At the r2SCAN level, monoclinic Na2ScCrO4 (space group P2/m) shows a lattice parameter a of 5.289 Å, a b lattice parameter of 3.081 Å, a unit-cell edge length c of 5.640 Å, a calculated density of 3.942 g/cm^3, a mean NN distance of 2.135 Å and a conventional unit cell angle β of 108.5 deg. According to PBEsol, tetragonal MgHgSi2P4 (space group I-4) has a lattice parameter a of 5.649 Å, a unit-cell edge length c of 10.41 Å, a calculated density of 4.048 g/cm^3 and a mean NN distance of 2.322 Å. According to r2SCAN, cubic MgPtNiIn (space group F-43m) (-1% uniaxial deformation along [111]) has a lattice parameter a of 6.292 Å, a calculated density of 10.48 g/cm^3, a mean NN distance of 2.696 Å, a shortest Mg–X distance (X in the first shell) of 2.691 Å, a longest Mg bond length in the first coordination shell of 2.736 Å and an average lateral strain of 0.269 %. At the HSE06 level, rhombohedral Cs3RhF6 (space group R-3) shows a lattice parameter a of 6.869 Å, a unit-cell edge length c of 15.96 Å, a calculated density of 4.702 g/cm^3 and a mean NN distance of 2.288 Å. At the HSE06 level, orthorhombic Ge4SPoTe2 (space group Fmm2) shows a lattice parameter a of 8.183 Å, a b lattice parameter of 11.82 Å, a unit-cell edge length c of 8.895 Å, a calculated density of 6.073 g/cm^3, a mean NN distance of 2.658 Å and a shortest Po–X distance (X in the first shell) of 2.956 Å. According to HSE06, hexagonal CsRbNaAs (space group P63mc) (under 1 GPa pressure) has a lattice parameter a of 5.365 Å, a unit-cell edge length c of 11.63 Å, a calculated density of 3.623 g/cm^3, a mean NN distance of 3.357 Å, a shortest Rb–X distance (X in the first shell) of 3.576 Å and a longest Rb bond length in the first coordination shell of 4.011 Å. At the r2SCAN level, Zr3MoRu2Si3 (space group Amm2) (-1% uniaxial strain along [001]) shows a lattice parameter a of 3.517 Å, a b lattice parameter of 11.90 Å, a unit-cell edge length c of 6.898 Å, a calculated density of 7.550 g/cm^3, a mean NN distance of 2.580 Å and a shortest Si–X distance (X in the first shell) of 2.441 Å. According to PBEsol, ZnCN2 (space group I-42d) has a lattice parameter a of 8.783 Å, a unit-cell edge length c of 5.409 Å, a calculated density of 3.356 g/cm^3 and a mean NN distance of 1.416 Å. Experimentally, it has a = 8.805, c = 5.433 Å (single crystal, 293 K, single-crystal X-ray diffraction). According to r2SCAN+D3(BJ), C3Se8 (space group P-1) (at 1 GPa) has a lattice parameter a of 4.354 Å, a b lattice parameter of 9.599 Å, a unit-cell edge length c of 12.17 Å, a calculated density of 4.507 g/cm^3, a mean NN distance of 1.903 Å and a shortest C–X distance (X in the first shell) of 1.353 Å. At the HSE06 level, rhombohedral YSc3O6 (space group R-3) shows a lattice parameter a of 5.539 Å, a unit-cell edge length c of 14.87 Å, a calculated density of 4.032 g/cm^3 and a mean NN distance of 2.084 Å. According to r2SCAN, tetragonal NaF5 (space group I41/amd) (under 20 GPa pressure) has a lattice parameter a of 5.218 Å, a unit-cell edge length c of 8.618 Å, a calculated density of 3.340 g/cm^3, a mean NN distance of 1.720 Å, a shortest Na–X distance (X in the first shell) of 2.120 Å and a longest Na bond length in the first coordination shell of 2.120 Å. At the r2SCAN level, rhombohedral Nb3Mo3PbGe (space group R3) (+3% uniaxial deformation along [0001]) shows a lattice parameter a of 7.202 Å, a unit-cell edge length c of 9.190 Å, a calculated density of 10.21 g/cm^3, a mean NN distance of 2.595 Å, a shortest Ge–X distance (X in the first shell) of 2.837 Å and a longest Ge bond length in the first coordination shell of 2.909 Å.